Task: estimate the PBE result for Sb substituting for S (site 1 of 2) in a sheet of Ge2SSe (25% Sb) (remark: doubtful: the moment doesn't fit the electron count, so bands are partly filled on this k-mesh).
Answer: total magnetic moment per cell 0.555 μ_B and maximum site-projected spin moment 0.057 μ_B

Q: What does EAM (force field) give for the Re2W5 (110) surface (space group C2/m) (8.6 Å thick)?
A: The surface energy is 2.63 J m⁻².

Q: What does PBE+D3(BJ) give for a nanosheet of SSeSi (space group P3m1) (4-layer-thick film)?
A: The energy of cleavage is 0.40 J m⁻².

Task: estimate the PBE result for ordered K0.5Na0.5Ta0.5Nb0.5O3 (space group Pmm2).
Answer: crystal density 5.547 g cm⁻³, mean nearest-neighbour distance 2.098 Å, cell parameter a 5.641 Å, unit-cell parameter b 5.643 Å, lattice constant c 4.062 Å and average bond length from K to its 12 closest atoms 2.847 Å

Q: What does HSE06 give for the (001) surface of rutile TiO2 (space group P42/mnm) (7.4 Å film)?
A: The ionisation energy is 6.65 eV.
In the lab, it shows an ionisation energy of 7.57 eV (single crystal, (001) face, UPS work function plus XPS valence-band edge).

Q: What does rev-vdW-DF2 give for the ordered Ge0.25Si0.75 (11-20) surface (space group R3m) (hydrogen-terminated film, 7.8 Å thick)?
A: The ionisation energy is 4.85 eV.

Task: estimate the PBEsol result for the Vac_Nb^{×} defect (next to 2 As and 4 P) in ordered NbAs0.5P0.5 (space group Imm2) (biaxial ε_∥ = -0.75% on (001) ≡ {001}_tet, 36 atoms/cell, μ_i from the pure elements).
Answer: ΔE_f 4.36 eV

Q: What does MACE-MPA-0 (machine-learned potential) give for CoCu3 (space group R-3m)?
A: The volume is 11.7 Å³/atom.

Task: estimate the LDA result for orthorhombic Br3CsPb.
Answer: ΔH_f -1.62 eV atom⁻¹

Task: estimate the PBE result for the Vac_Al^{×} defect (site 3 of 4) in Al8KLa (space group C2/m) (calculated in a cell of 30 atoms).
Answer: avg. 1NN radial relaxation around the defect (+ outward, − inward) -0.174 Å and largest displacement magnitude among host-lattice atoms 0.331 Å

Task: estimate the PBEsol result for the AlCo2Cu (001) surface (space group C2/c) (6.2 Å thick).
Answer: WF 4.81 eV

Task: estimate the PBE+D3(BJ) result for the Sb_Te defect in a sheet of STeW (8.33% Sb-doped) (remark: doubtful).
Answer: WF 5.65 eV

Q: What does SevenNet-0 (machine-learned potential) give for Al2CoNi2Ti (space group P3m1)?
A: The ΔH_f is -0.66 eV atom⁻¹.

Q: What does PBE give for the CoCu (11-20) surface (space group P-6m2) (7.4 Å thick)?
A: The WF is 4.09 eV.

Q: What does PBE give for the O5Ta2 (010) surface (space group Cmmm) (6.5 Å thick)?
A: The electron affinity (EA) is 3.56 eV.
In the lab, O5Ta2 (phase not stated) shows an electron affinity of 3.2 eV.

Task: estimate the LDA result for Ge2N8Si3Zr (space group Pm) (remark: doubtful: it includes the strain energy of another functional's geometry).
Answer: ΔH_f -1.07 eV atom⁻¹

Q: What does HSE06@PBE give for a nanosheet of ε-GaSe (1 layer thick)?
A: The electron affinity (EA) is 3.46 eV.
Experiment gives GaSe (phase not stated) an electron affinity of 3.35 eV.

Task: estimate the PBE+D3(BJ) result for a nanosheet of S4SnTi (space group C2/m) (1 layer thick).
Answer: mean nearest-neighbour distance 2.473 Å, thickness t measured between outermost atomic centres 2.923 Å, cell parameter a 3.516 Å and unit-cell parameter b 6.221 Å

Q: What does PBE+D3(BJ) give for a sheet of beta-GaS (space group P63/mmc) (4 layers)?
A: The ionisation energy is 5.77 eV.
In the lab, GaS (P63/mmc) shows an ionisation energy of 6.5 eV (ultraviolet photoemission in ultrahigh vacuum).

Q: What does HSE06@PBE give for the AsGa3P2 (010) surface (space group Imm2) (5.9 Å thick)?
A: The calculated smallest valence-to-conduction band gap at the same k-point is 1.660 eV.

Q: What does LDA give for a neutral C-on-Si antisite (next to 1 C) in Si3CGe2 (space group P3m1) (24-atom cell, from the pure elements) (remark: doubtful: it includes the strain energy of another functional's geometry)?
A: The ΔE_f is 1.58 eV.

Task: estimate the PBEsol result for Ge substituting for Sb in rhombohedral Sb (space group R-3m) (1 in 32).
Answer: substitutional energy 0.25 eV

Task: estimate the LDA result for the Co3NiSi2 (010) surface (space group P21/m) (7.3 Å thick).
Answer: N(E) within ~0.2 eV of E_F 1.261 states/eV per atom

Task: estimate the PBEsol result for the Al_Ni defect in CuNiSb2 (space group P-3m1) (25% Al-doped).
Answer: N(E) within ~0.4 eV of E_F 0.411 states/eV per atom